Calculations on zinc tin antimonide(001) surface (P4̄m2) (14.1 Å film) with PBEsol yield an average distance from each atom to its closest neighbor of 2.866 Å, a film thickness t from the outermost nuclear positions of 13.43 Å and a shortest nearest-neighbor distance of 2.825 Å.

Calculations on CdSnAsP (I2₁2₁2₁) with PBE+D3 yield an E_form of -0.15 eV per atom.

Calculations on a neutral Sb-on-Ga antisite (site 1 of 2) in InGa2Al2Sb5 (Cm) (30-atom cell) with PBEsol yield an average outward relaxation of the first-neighbor shell around the defect of 0.267 Å and a maximum host-atom displacement Δr_max of 0.306 Å.

With r2SCAN, we obtain for a (100) film of bismuth arsenide (about 11 Å thick, with Sb for the outermost As) (remark: doubtful) a density of states within about 0.2 eV of the Fermi energy of 0.085 states/eV per atom.

Calculations on MgZn2O3 (P63mc) with HSE06@PBE yield a calculated maximum bandgap in the neighbourhood of the Fermi energy of 3.063 eV and a calculated gap between the highest occupied and lowest unoccupied levels of 3.063 eV. In experiments on MgZn2O3 (alloy, P63mc), the band gap is 3.99 eV (film, optical transmission).

With WC, we obtain for CaBe₂Ge₂ (P4/nmm) a density of states within about 0.2 eV of the Fermi energy of 0.160 states/eV per atom.

Calculations on a sheet of Mn₂AsPS₆ with PBEsol (remark: doubtful) yield an electron affinity (EA) of 4.66 eV.

Calculations on ordered Sn₀.₅Si₀.₅O₂ (I4₁/amd) with SevenNet-0 (machine-learned potential) yield a G_Hill of 88.96 GPa, a Young's modulus E in the Hill approximation of 231.5 GPa, an elastic stiffness constant C11 of 337.0 GPa, an elastic stiffness constant C12 of 62.71 GPa, an elastic stiffness constant C13 of 140.8 GPa and an elastic stiffness constant C33 of 419.6 GPa.

Calculations on the (010) surface of TiVO4 (Cmmm) (6.6 Å film) with MACE-MPA-0 (machine-learned potential) yield a surface energy γ of 0.32 J m-2.

With PBE, we obtain for ordered Sn₀.₅Si₀.₂₅Ge₀.₂₅O₂ (Pm) an E_form of -1.76 eV per atom.

With PBEsol, we obtain for MnCo₂Ge(110) surface (Fm3̄m) (4.0 Å film) an average distance from each atom to its closest neighbor of 2.387 Å, a film thickness t from the outermost nuclear positions of 2.252 Å and a shortest nearest-neighbor distance of 2.379 Å.

With PBE+D3(BJ), we obtain for Ba₂OTe (C2/m) (under +0.75% of biaxial strain in the (11-20) plane (on the ordered crystal's own axes)) a calculated maximum bandgap in the neighbourhood of the Fermi energy of 0.906 eV and a calculated gap between the highest occupied and lowest unoccupied levels of 0.906 eV. When unstrained Ba2OTe (P4/nmm) is measured, the optical gap is 3.0 eV (approximate value).

With rev-vdW-DF2, we obtain for V₃BiSb (R3̄m) (remark: doubtful: it includes the strain energy of another functional's geometry) an E_form of 0.03 eV per atom.

Calculations on a substitutional Sb impurity at the S site in ordered SnS₀.₄Se₀.₆ (C2/m) (1 in 6) with PW91 yield a calculated maximum bandgap in the neighbourhood of the Fermi energy of 0.328 eV and a calculated gap between the highest occupied and lowest unoccupied levels of 0.000 eV.

Calculations on Co₂PdNiGe₄ (Pm) with PBEsol yield an E_form of -0.36 eV per atom.

With LDA, we obtain for LaNiSi₂(001) surface (Cmcm) (4.1 Å film) (remark: doubtful: it includes the strain energy of another functional's geometry) a surface energy γ of 1.64 J m-2.